Task: estimate the HSE06 hybrid DFT result for PdBa$_{2}$O$_{2}$F$_{2}$ (space group I4/mmm) (remark: doubtful: it includes the strain energy of another functional's geometry).
Answer: formation energy -2.68 eV atom⁻¹

Task: estimate the SCAN result for Ag$_{2}$GeS$_{3}$ (space group Cmc2$_{1}$).
Answer: computed minimum vertical band gap 1.025 eV
In the lab, it shows a smallest direct gap of 2.13 eV (powder, UV-vis diffuse reflectance).